Simulation summary

ScPO3 (space group R3m, no. 160) was studied in DFT-HSE06, where its calculated band-gap energy equals 5.08 eV.
MgCdZnMoO6 (space group R3, no. 146) was studied in DFT-PBEsol (remark: without LO-TO splitting), where its highest phonon wavenumber at q = 0 (without LO–TO splitting) equals 784 cm⁻¹.
Within DFT-PBEsol, HfGeN2O (space group I4mm) is found to have a mean atomic volume of 15.2 Å³ per atom.
Within DFT (LDA), MgSc2Ir (space group P4/mmm, no. 123) (remark: doubtful) is found to have a mean carrier speed at the Fermi energy of 3.734 10⁵ m/s.
PtPd6Cu (space group Fm-3m, no. 225) was studied in DFT-r2SCAN, where its lattice parameter along the a axis equals 7.756 angstrom, its volumetric mass density equals 12.77 g cm⁻³ and its average nearest-neighbor distance ⟨dNN⟩ equals 2.742 angstrom.
Within LAK, HfNb2C3 (space group P-3m1, no. 164) is found to have an electronic density of states near the Fermi level (within about 0.4 eV) of 0.260 states/eV per atom.
Within HISS+SOC, InAl2GaAs2Sb2 (space group Pm, no. 6) (biaxially strained by -0.75% in the (010) plane) is found to have a mean atomic volume of 26.6 Å³ per atom.
Ca2Cu2BiAs (space group P-6m2, no. 187) was studied in PET-OMAD-S (machine-learned potential), where its elastic stiffness constant C44 equals 28.80 GPa, its polycrystalline Poisson's ratio ν (Hill average) equals 0.246, its speed of sound (longitudinal, polycrystalline) equals 4.005 km s⁻¹, its transverse elastic wave velocity in the polycrystal equals 2.325 km s⁻¹ and its Debye temperature ΘD from the average sound velocity equals 274.8 K.
Within DD-r2SCANH+SOC, TeO2 (space group Fdd2) is found to have a calculated direct gap Eg,dir of 5.869 eV. As measured, TeO2 (alpha-TeO2 (paratellurite), P41212) has a smallest direct gap of 3.79 eV (powder, diffuse reflectance spectroscopy).
L12-ordered Ni3Co (biaxially strained by +1.6% in the (001) plane) was studied in DFT-r2SCAN (remark: doubtful: the cells may be in different spin or electronic states, so their differences needn't come from the stated change), where its electronic density of states near the Fermi level (within about 0.2 eV) equals 1.113 states/eV per atom, its mean carrier speed at the Fermi energy equals 2.795 10⁵ m/s, its spin polarisation in the vicinity of the Fermi level equals -76.09 %, its largest on-site spin moment equals 2.050 μ_B, its strain-induced change in total energy equals 0.112 meV/atom and its half-trace of the in-plane stress tensor (compression negative) equals 0.400 GPa. In the lab, unstrained Ni3Co (Fm-3m) shows an ordered moment of 1.9 μB (for Co, neutron diffraction).
HfTaNb (space group Imma, no. 74) was studied in PET-MAD-S 1.6 (machine-learned potential), where its lowest zone-center optical phonon frequency (negative if imaginary) equals 91.19 cm⁻¹.
Ba2TiSnO6 (space group Amm2) was studied in DFT-r2SCAN, where its formation enthalpy equals -2.98 eV atom⁻¹.